Calculated properties

* HfSnS₄ (space group P3̄m1), [112̄0] axis strained by +1.6%, remaining dimensions unchanged: r2SCAN+D3(BJ) E_strain 2.411 meV per atom, uniaxial stress σ (positive in tension) 2.221 GPa
* indium (space group I4̄3d), -1% (001) biaxial strain: DFT (r2SCAN) (remark: doubtful: the k-mesh, or the interpolation on it, may be too coarse) electronic DOS in a window of about ±0.2 eV centered on the Fermi energy 0.470 states/eV per atom
* wurtzite indium antimonide (space group P6₃mc): DFT (PBE) (remark: without LO-TO splitting) highest-frequency Γ mode without LO–TO splitting 167 1/cm [measured: InSb (zinc blende, F-43m): highest zone-centre phonon = 180 cm⁻¹ (Raman spectroscopy)]
* Hf4Sn2CN (space group P-3m1): DFT (PBEsol) mean atomic volume 17 Å^3/atom
* FeCuBC (space group Amm2): PET-OMat-S (machine-learned potential) (remark: not the ground state) mean atomic volume 8 Å^3/atom
* nickel(II) oxide (space group R3̄m): mBJ electron effective mass m* 0.37 m_e
* RbWN2F (space group P4/mmm): DFT (PBE) electronic DOS in a window of about ±0.2 eV centered on the Fermi energy 0.349 states/eV per atom
* germanium diselenide (space group P3̄m1): PBE+D3(BJ) electronic DOS in a window of about ±0.2 eV centered on the Fermi energy 0.282 states/eV per atom, average band velocity magnitude at EF 3.306 10⁵ m/s, Hill-averaged shear modulus GH 18.08 GPa, Hill Young's modulus EH 46.68 GPa, single-crystal elastic constant C11 108.8 GPa, single-crystal elastic constant C12 40.48 GPa [measured: GeSe2 (amorphous): shear modulus = 10 GPa, Young's modulus = 27.5 GPa]
* Ga3AlP3As (space group Cm), +2% biaxial strain in the (001) plane: GFN1-xTB (tight binding) E_strain 6.306 meV per atom, avg. in-plane stress (+ = tension) 2.216 GPa
* SnSi₅C₆ (space group Cm), -2.4% (001) biaxial strain: GFN1-xTB (tight binding) electron effective mass m* 0.65 m_e
* aluminum arsenide (space group R3̄m): DFT (PBEsol) mean atomic volume 18 Å^3/atom [measured: AlAs (F-43m): volume = 22.67 Å³/atom (diffraction)]
* ordered Cs₀.₅K₀.₅PbI₃ (space group P4/mmm): DFT (PBEsol) electron effective mass m* 0.15 m_e